r2SCAN+D3(BJ) predicts that rhombohedral H6SeSBr2 (R3m) (remark: doubtful: it relaxed to a cell whose proportions differ from the given one's by over 8%) has a bulk elastic modulus of 18 GPa. GGA-PBEsol predicts that tetragonal Ga4V2Zr (101) (I4/mmm) (12.0 Å thick film) has an E_surf of 1.8 J m-2. GGA-PBEsol predicts that monoclinic Cu2Pt3Fe4 (C2/m) has a net spin moment of 1.4 μB per atom. GGA-PBEsol gives orthorhombic ordered Zr0.5Ti0.5Si2 (100) (Pmma) (3.6 Å thick film) (remark: doubtful) a density of states within about 0.2 eV of the Fermi energy of 0.612 states/eV per atom. GGA-PBEsol gives orthorhombic GaAl2Ni3Gd3 (Amm2) an average distance from Ga to its 12 nearest neighbors of 2.900 Å. HSE06 predicts that trigonal IrCuK2H6 (11-20) (P-3m1) (5.6 Å thick film) has an ionization potential of 4.1 eV. GGA-PBEsol gives hcp In a density of states within about 0.4 eV of the Fermi energy of 0.468 states/eV per atom. r²SCAN predicts that germanium-site iron (Fe_{Ge}) in ilmenite-type ZnGeO3 (1 in every 8 substituted) has a net magnetic moment of the simulation cell (spin only) of 4 μB and a maximum site-projected spin moment of 3.399 μB. HISS gives an ultrathin sheet of monoclinic VTi2HfSe8 (P2/m) (2 monolayers) (remark: doubtful: this k-mesh is coarse for a metal) an electron work function of 6.3 eV. r²SCAN gives Cs2ZnSnTeSe3 (Cm) a volume per atom of 34 Å³ per atom. rVV10 predicts that an ultrathin sheet of orthorhombic NiFe2Te2 (Ibam) (1L) has a net spin moment of 1.0 μB per atom. r2SCAN-L predicts that copper-site gold (Au_{Cu}) in cubic CuCa4 (Pm-3m) (1 in every 8 substituted) (remark: doubtful) has a density of states within about 0.4 eV of the Fermi energy of 1.033 states/eV per atom. HSE06+D3(BJ) gives hafnium-site tantalum (Ta_{Hf}) (next to 2 S, 1 Se and 3 Te) in monoclinic Hf3S2SeTe3 (Cm) (1 in every 9 substituted) (remark: doubtful: it includes the strain energy of another functional's geometry) a ΔE_sub of 2.4 eV. r²SCAN predicts that tetragonal RuHfSc4 (110) (P4/mmm) (9.0 Å thick film) has a calculated band-gap energy of 0.0 eV. r²SCAN gives As substituting for O in TiO2-II (Pbcn) (1 in 32) a unit-cell parameter a of 4.556 Å, a b lattice parameter of 5.608 Å, a c lattice constant of 4.971 Å and a volumetric strain based on volume per atom of 3.454 %. r2SCAN+D3(BJ)-ATM predicts that Ag substituting for Bi in Ba2BiTaO6 (R-3) (1 in 4) has a ΔE_sub of 3.1 eV. r2SCAN+rVV10 predicts that CsCl-type CoSi has a density of states within about 0.4 eV of the Fermi energy of 0.501 states/eV per atom, an electron spin polarization in an energy window around EF of -64.40 % and a maximum site-projected spin moment of 0.956 μB. HISS gives tetragonal ordered ZnSe0.2Te0.8 (I-4m2) a calculated direct band gap of 2.389 eV and a reciprocal of the direction-averaged inverse hole effective mass of 0.274 mₑ. GW (G₀W₀@r2SCAN) gives NaLi3Mn2Br4Cl4 (Pm) a calculated band-gap energy of 5.7 eV. Experimentally, CdSe0.8Te0.2 (alloy, P63mc) has a band gap of 1.56 eV (film, optical absorption). DD-r2SCANH+SOC predicts that neutral interstitial tellurium (Te_{i}) in tetragonal ordered CdSe0.8Te0.2 (I-4) (30-atom simulation cell) has a calculated maximum bandgap in the neighbourhood of the Fermi energy of 1.453 eV and a calculated energy of the lowest unoccupied state relative to the highest occupied state of 1.453 eV. MS-PBEl predicts that the (001) surface of TiPd8 (I4/mmm) (3.9 Å film) (remark: doubtful) has a density of states within about 0.2 eV of the Fermi energy of 1.001 states/eV per atom. HISS gives tetragonal Al5Co4Mn (P4/mmm) a calculated band-gap energy of 0.0 eV. r²SCAN predicts that a neutral nitrogen vacancy (V_{N}) (next to 5 Hf and 1 Ti) in orthorhombic ordered Hf0.75Ti0.25N (Cmmm) (32-atom simulation cell, with respect to the elemental phases) (remark: doubtful) has a defect formation energy of 3.6 eV. HSE06 predicts that tetragonal Ru4Mn8Nb11Hf (I4/mmm) has a density of states within about 0.4 eV of the Fermi energy of 0.341 states/eV per atom.